Calculated properties

Au2BiS3 in P21/c by mBJ => electron effective mass 1.35 m0
RbAu3Se2 in P-3m1 by DFT (r2SCAN) => G_VRH 5.90 GPa, isotropic Young's modulus in the Voigt–Reuss–Hill (VRH) scheme 15.62 GPa, elastic modulus C11 23.81 GPa, elastic modulus C12 13.30 GPa, elastic modulus C13 11.64 GPa
MgZn3Sn2Si2N8 in C2, +1.2% uniaxial strain along [100] by DFT (PBE) => calculated direct band gap 1.468 eV
trititanium aluminide (Ti3Al) in P63/mmc, -0.5% uniaxial strain along [0001] by DFT (r2SCAN) => lattice parameter a 5.759 Å, lattice constant c 4.602 Å, ρ_calc 4.286 g/cm^3, nearest-neighbor distance averaged over all atoms 2.818 Å, minimum distance from Ti to its nearest neighbors 2.817 Å, largest Ti–ligand distance in the first coordination shell 2.942 Å; vs experimental value: unstrained Ti3Al (P63/mmc): a = 5.768, c = 4.642 Å (300 K, diffraction); unstrained Ti3Al (α2, DO19, P63/mmc): density = 4.3 g/cm³
MoReS4, two-dimensional (2D) nanosheet, +1% uniaxial strain in its plane, at right angles to a shortest lattice vector, other dimensions held by DFT (PBE) => electronic density of states near the Fermi level (within about 0.2 eV) 0.564 states/eV per atom, energy difference ΔE with respect to the unstrained lattice 0.813 meV atom⁻¹, uniaxial membrane stress (negative in compression) 0.864 N/m
GeSnSe4, two-dimensional (2D) nanosheet by DFT-LDA => lattice parameter a 3.659 Å, b 6.330 Å, nearest-neighbor distance averaged over all atoms 2.569 Å, thickness d from the bottommost to the topmost atom 3.103 Å, minimum distance from Sn to its nearest neighbors 2.662 Å, largest Sn–ligand distance in the first coordination shell 2.670 Å
cubic potassium hexachlorotellurate by revPBE+SOC (remark: doubtful) => electron effective mass 1.11 m0
MnFeCo2Ni4 in Pmm2 by MEAM (force field) (remark: without LO-TO splitting) => highest phonon wavenumber at q = 0 (without LO–TO splitting) 295 cm-1